Y₂TaPO₈ (space group Cm) by SevenNet-l3i5 (machine-learned potential) => mean atomic volume 12 Å³ per atom
Ti₂AgIn (space group P4mm) by DFT-LDA => mean atomic volume 17 Å³ per atom
MgPbS₂ (space group P4/mmm) by PET-OMat-S (machine-learned potential) => mean atomic volume 23 Å³ per atom
Hf₂MoMnAl₂ (space group Amm2), (010)-plane biaxial strain: -1% by GGA-PBE => mean atomic volume 17 Å³ per atom
MgSn₂Zn₃O₆ (space group Pmm2), 6 GPa by PBE+D3(BJ) => mean atomic volume 12 Å³ per atom
Pb2SnTiO6 (space group Pmm2) by SevenNet-0 (machine-learned potential) => mean atomic volume 14 Å³ per atom
LaPdRuSn2 (space group I-4m2), +1.6% uniaxial strain along [001] by GGA-PBEsol => mean atomic volume 22 Å³ per atom
TaSnS2 (space group P63/mmc) by PET-MAD-S 1.6 (machine-learned potential) => mean atomic volume 21 Å³ per atom [observed: volume = 20.49 Å³/atom (diffraction)]